Simulation summary

vdW-DF-cx run on calcium tin sulfide CaSnS2 (I41/amd) finished: volume = 23.5 Å^3/atom
r²SCAN run on TlAg2SiTe4 (I-42m) finished: volume = 30.8 Å^3/atom
HSEsol run on Cs2CuSb (Cmme) finished: volume = 39.8 Å^3/atom
r2SCAN+U run on Be3MnO4 (P21) finished: volume = 8.2 Å^3/atom
r2SCAN+rVV10 run on potassium gadolinium fluoride K3GdF6 (P21/c) finished: volume = 18.4 Å^3/atom
r2SCAN+rVV10 run on As (P-3m1) finished: volume = 20.0 Å^3/atom; vs observed: As (R-3m): volume = 21.52 Å³/atom (299 K, diffraction)
r²SCAN run on boron trioxide (B2O3) (Pbcn) finished: volume = 7.5 Å^3/atom; vs observed: B2O3 (P3121): volume = 9.05 Å³/atom (diffraction)
r2SCAN+rVV10 run on nickel tantalum selenide NiTa2Se7 (C2/m) finished: volume = 21.6 Å^3/atom
r2SCAN+rVV10 run on Cs2MoI3Br3 (Amm2) finished: volume = 39.1 Å^3/atom
HSEsol run on copper beryllium arsenide CuBeAs (F-43m) finished: volume = 14.0 Å^3/atom
GGA-PBE run on Cr(SO4)(OH) (C2/c) finished: volume = 10.9 Å^3/atom
GGA-PBE run on BaPt2Cd4 intermetallic (P42/mnm) finished: volume = 23.4 Å^3/atom; vs observed: volume = 22.34 Å³/atom (293 K, diffraction)
r²SCAN run on rubidium sodium telluride RbNaTe (Pbca) finished: volume = 36.2 Å^3/atom
r2SCAN+U run on zinc iron oxide Zn2Fe3O6 (C2/m) finished: volume = 10.6 Å^3/atom
r2SCAN+rVV10 run on Ba2GaO3Cl (P4/nmm) finished: volume = 17.4 Å^3/atom
r2SCAN+rVV10 run on Cs2FeCrS4 (C2) finished: volume = 28.9 Å^3/atom
r2SCAN+rVV10 run on beta-tellurium monoiodide finished: volume = 38.7 Å^3/atom; vs observed: volume = 37.97 Å³/atom (diffraction)
GGA-PBE run on tungsten beryllium boride W2BeB (Amm2) finished: volume = 10.9 Å^3/atom
GGA-PBE run on sodium silanide (NaSiH3) (R3m) finished: volume = 14.8 Å^3/atom
GGA-PBE run on sodium cobalt sulfide Na2CoS2 (Ibam) finished: volume = 20.3 Å^3/atom
r2SCAN+U run on Na4Ni5O10 (C2/m) finished: volume = 10.2 Å^3/atom
GGA-PBE run on Nd3Cu3Bi4 intermetallic (I-43d) finished: volume = 25.0 Å^3/atom
r²SCAN run on KRh2SbTe3 (Pm) finished: volume = 31.1 Å^3/atom
r²SCAN run on Ti2WNi (Fm-3m) finished: volume = 14.5 Å^3/atom
r2SCAN+rVV10 run on Pb4SbS5 (R-3m) finished: volume = 25.6 Å^3/atom
GGA-PBE run on lithium copper nitride Li5CuN2 (P6/mmm) finished: volume = 11.0 Å^3/atom
r²SCAN run on cadmium arsenide CdAs (P42/mnm) finished: volume = 26.8 Å^3/atom
r²SCAN run on BaCd2 intermetallic (Fd-3m) finished: volume = 30.5 Å^3/atom
r2SCAN+D4 run on ThNbSe2Br6 (C2/m) finished: volume = 29.4 Å^3/atom
r²SCAN run on UNb2O8 (Cmm2) finished: volume = 15.5 Å^3/atom
r²SCAN run on rubidium bismuth oxide RbBiO2 (C2/c), nonmagnetic calculation finished: volume = 21.4 Å^3/atom
r2SCAN+U run on sodium ferrite (NaFeO2) (P213) finished: volume = 14.5 Å^3/atom; vs observed: NaFeO2 (Pna21): volume = 13.60 Å³/atom (diffraction)